DFT results

DFT-HSE06 predicts that TiTe3 (space group #123) (same cell size and shape as SnTe3) (remark: doubtful) has a magnetic moment of 0.4 μB per atom. r2SCAN+D3(BJ) gives C13H10N4O5 (space group #5) (-3% biaxial strain parallel to (010)) (remark: doubtful) an electron effective mass of 3.67 electron masses. MACE-MPA-0 (machine-learned potential) predicts that MnPt3Pd (space group #44) (remark: not the ground state) has a formation energy of -0.2 eV per atom. rMS-RPBEl gives Ca2MgPd4Ga3 (space group P-4m2) a calculated band gap of 0.0 eV. WC predicts that AlSH (space group #187) has a volume of 11 Å³ per atom. DFT-r2SCAN gives Ta6W5Co (space group #71) an elastic Debye temperature of 318.5 K. PET-MAD-S 1.6+D3(BJ) (machine-learned potential) gives Ta2O5 (space group #2) (remark: doubtful: a label or description may not fit the structure that was computed) a volume of 14 Å³ per atom. When Ta2O5 (Pmmm) is measured, the volume is 12.73 Å³/atom (diffraction). DFT-HSE06 predicts that AgZnIn2 (space group #166) (-1.2% biaxial strain parallel to (0001)) has an energy relative to the unstrained cell of 2.355 meV/atom and a mean in-plane stress, positive in tension of -1.558 GPa.